With TASK, we obtain for UMnO₄ (Imma, #74) an onset energy of strong light absorption (abs. coeff. 10/μm) of 0.962 eV, a spectral reflectance at 589 nm of 18.64 %, a refractive index at 589 nm of 2.224, an imaginary part of the refractive index at 589 nm of 0.735, a refractive index at 193 nm of 1.895 and an imaginary part of the refractive index at 193 nm of 0.831.
With r2SCAN, we obtain for a neutral S vacancy defect (site 1 of 3) in Mg₂Pb₃S₃Se₂ (Cm, #8) (30-site supercell, all Δμ = 0 relative to the elemental phases) a defect formation enthalpy ΔH_f of 2.95 eV.
With SevenNet-0 (machine-learned potential), we obtain for a Ta atom occupying a Ti lattice site in Ti₂C (I4₁/amd, #141) (1/16 substitution) a ΔE_sub of 0.05 eV.
Calculations on a SrSeO₄(001) slab (I4₁/a, #88) (slab thickness = 12.1 Å) with rSCAN yield an EA of 3.13 eV.
With r2SCAN, we obtain for La₃PdPtGe₂ (C2/c, #15) an atomic volume of 25.5 Å³ per atom.
With r2SCAN, we obtain for an Al atom occupying a Si lattice site in KEuSiS₄ (P2₁/m, #11) (1/4 substitution) a DOS within ~0.4 eV of E_F of 0.464 states/eV per atom, a spin polarisation in the vicinity of the Fermi level of 91.15 % and a maximum atom-resolved spin moment of 6.298 μB.
Calculations on a Nb₅Mo(010) slab (Cmmm, #65) (slab thickness = 6.8 Å) with SG4 yield a DOS within ~0.2 eV of E_F of 1.160 states/eV per atom.
Calculations on an Y₂ScN₃(010) slab (Immm, #71) (slab thickness = 7.1 Å) with HSE06 yield a calculated minimum direct band gap of 1.217 eV.
Calculations on a neutral Te vacancy defect in ordered CdSe₀.₇₅Te₀.₂₅ (P-4m2, #115) (32-site supercell, all Δμ = 0 relative to the elemental phases) with HSE06 yield a defect formation enthalpy ΔH_f of 2.95 eV.
Calculations on a neutral Sn vacancy defect in CdSnBi₂ (I-42d, #122) (32-site supercell, all Δμ = 0 relative to the elemental phases) with HSE06 (remark: doubtful: it includes the strain energy of another functional's geometry) yield a defect formation enthalpy ΔH_f of 2.04 eV.
With HSE06, we obtain for MgCo₆GaC₂ (Fm-3m, #225) a DOS within ~0.4 eV of E_F of 0.288 states/eV per atom, a spin polarisation in the vicinity of the Fermi level of -5.80 % and a maximum atom-resolved spin moment of 1.324 μB.
With r²SCAN+D3(BJ)-ATM, we obtain for La₈Sb₅S₃ (R-3m, #166) a formation energy of -1.86 eV/atom.
Calculations on CoRh₃As₄S₄ (R3, #146) with HSE06+BSE yield an optical transition energy (median) of 3.794 eV.
Calculations on a neutral Al-on-As antisite defect (site 1 of 4) in InAl₅P₂As₄ (P1, #1) (24-site supercell, all Δμ = 0 relative to the elemental phases) with PET-OMat-S+D3(BJ) (machine-learned potential) yield a defect formation enthalpy ΔH_f of 3.59 eV.
With HSE06, we obtain for a neutral Ge vacancy defect (site 2 of 5) in ordered Si₀.₅Ge₀.₃₁₂₅Sn₀.₁₈₇₅ (P1, #1) (32-site supercell, all Δμ = 0 relative to the elemental phases) (remark: doubtful: it includes the strain energy of another functional's geometry) a defect formation enthalpy ΔH_f of 3.18 eV.
With HSE06+D3, we obtain for AgInP₂Se₆ (P-31c, #163) a lattice constant a of 6.500 angstrom, a length of lattice vector c of 13.69 angstrom, a density ρ of 5.029 g/cm3, a ⟨d_NN⟩ of 2.313 angstrom and an average spacing between adjacent layers of 6.844 angstrom. Experimentally, it has a = 6.473 Å (295 K, powder X-ray diffraction).